Crystal & Space group & System & Method & Remark & Result & experimental value \\
\hline
trigonal NaLi$_{2}$H$_{3}$ & P$\bar{3}$m1 & - & MACE-MPA-0+D3(BJ) (machine-learned potential) & - & atomic volume 9 Å3/atom & - \\
NaCl-type BaS & - & (110) facet, 6.8 Å thick film & GGA-PBEsol & - & IP 3.5 eV & BaS (cubic, Fm-3m): ionisation energy 4.9 eV (298 K, photoelectric threshold) \\
monoclinic Mg$_{2}$CdZnS$_{4}$ & Pm & Sb replacing S (next to 3 Mg and 1 Zn), 1 of 16 replaced & GGA-PBEsol & - & unit-cell parameter a 6.981 Å; unit cell dimension b 3.992 Å; c-axis lattice parameter 6.997 Å; doped-site bond distance d$_{avg}$, averaged over the 4 nearest neighbours 2.708 Å; volume change per atom 2.409 % & - \\
orthorhombic PtNi$_{3}$Al$_{4}$ & Cmmm & (100) facet, 14.6 Å thick film & GGA-PBE & - & theoretical bandgap 0.0 eV & - \\
rhombohedral LiAl & R$\bar{3}$m & ε$_{biaxial}$ = +2%, strain plane (111) & r²SCAN & - & density of states N(E) averaged over approximately E$_{F}$ ± 0.4 eV 0.141 states/eV per atom & - \\
half-Heusler LuAuSn & - & - & GGA-PBEsol & - & atomic volume 24 Å3/atom & volume 23.58 Å³/atom (diffraction) \\
monoclinic KAg$_{3}$Se$_{2}$ & C2/m & (110) facet, 8.5 Å thick film & GGA-PBE & - & surface energy per unit area 0.1 J m-2 & - \\
orthorhombic Hf$_{3}$Nb$_{5}$C$_{5}$N$_{3}$ & Amm2 & - & GGA-PBE & - & atomic volume 11 Å3/atom & - \\
tetragonal TiBrCl & P4/nmm & (100) facet, 11.5 Å thick film & TPSS & - & maximum local spin moment 1.731 Bohr magnetons & - \\
Hf3Se5Te & - & sheet & r²SCAN & - & electron affinity (EA) 4.9 eV & - \\
YScTa2O8 & P2 & - & GGA-PBEsol & doubtful & directionally averaged hole effective mass (harmonic mean) 2.814 mₑ & - \\
rhombohedral GeSiCSn & R3m & - & r²SCAN & - & density of states N(E) averaged over approximately E$_{F}$ ± 0.2 eV 0.027 states/eV per atom & - \\
In2Ga2As3Sb & R3m & - & GGA-PBEsol & - & polycrystalline shear modulus in the Voigt-Reuss-Hill approximation 29.21 GPa; Young's modulus (Voigt–Reuss–Hill average) 74.79 GPa; single-crystal elastic constant C11 99.85 GPa; single-crystal elastic constant C12 37.77 GPa; single-crystal elastic constant C13 30.87 GPa; single-crystal elastic constant C33 112.5 GPa & - \\
hexagonal BN & P$\bar{6}$m2 & 2D sheet, layer number N = 1 & HSE & - & electron affinity (EA) 1.0 eV & BN (cubic, F-43m): electron affinity -0.3 eV \\
tetragonal LaSc & P4/mmm & - & GGA-PBEsol & doubtful: the cell and its end members may not have kept one structure & mixing energy relative to La and Sc in the Fm$\bar{3}$m structure 22.49 meV per atom & - \\
monoclinic Bi$_{2}$InSbTe$_{6}$ & Pm & 2D sheet, layer number N = 1 & LDA (VWN) & - & theoretical bandgap 0.3 eV & - \\
orthorhombic SiGe & Pmm2 & neutral Si vacancy (next to 3 Ge and 1 Si), 32 atoms/cell & AM05 & - & total spin magnetic moment of the cell 0.037 Bohr magnetons; maximum local spin moment 0.004 Bohr magnetons & - \\
tetragonal CrN & I4/mmm & B replacing N, 1 of 16 replaced & GGA-PBEsol & - & density of states N(E) averaged over approximately E$_{F}$ ± 0.4 eV 0.665 states/eV per atom; spin polarisation of the electronic states near the Fermi level 0.55 %; total spin magnetic moment of the cell 3.126 Bohr magnetons; maximum local spin moment 1.863 Bohr magnetons & - \\
hexagonal Pt$_{2}$Sn$_{3}$ & P6$_{3}$/mmc & neutral H interstitial defect, 30 atoms/cell & GGA-PBEsol & - & largest atomic shift in the host crystal 0.176 Å & - \\
alpha-Si$_{3}$N$_{4}$ & P31c & neutral N interstitial, 28 atoms/cell & GGA-PBEsol & - & largest atomic shift in the host crystal 0.986 Å & - \\
beta-MnO2 & P42/mnm & neutral O vacancy, 24-atom cell, Mn-rich & LDA & doubtful: it includes the strain energy of another functional's geometry & formation enthalpy 0.4 eV & - \\
trigonal MgZnSe$_{2}$ & P3m1 & As replacing Se (next to 1 Mg and 3 Zn), 1 of 18 replaced & GGA-PBE & doubtful & substitution energy 2.3 eV & - \\
InAuPdSn & P3m1 & (11-20) surface, 8.4 Å film & GGA-PBE & doubtful: it includes the strain energy of another functional's geometry & surface energy per unit area 0.8 J m-2 & - \\
monoclinic Fe$_{3}$Co$_{2}$Pt & P2/m & - & GGA-PBEsol & - & density of states N(E) averaged over approximately E$_{F}$ ± 0.4 eV 0.899 states/eV per atom; spin polarisation of the electronic states near the Fermi level -59.43 %; maximum local spin moment 2.783 Bohr magnetons & - \\